Computed values

Compound, Space group, Theory, Volume [Å³ per atom], experimental value
HoIr2, Fd-3m, B3LYP, 18.2, volume = 17.51 Å³/atom (diffraction)
NbI5, P-1, MS2, 42.0, volume = 37.95 Å³/atom (diffraction)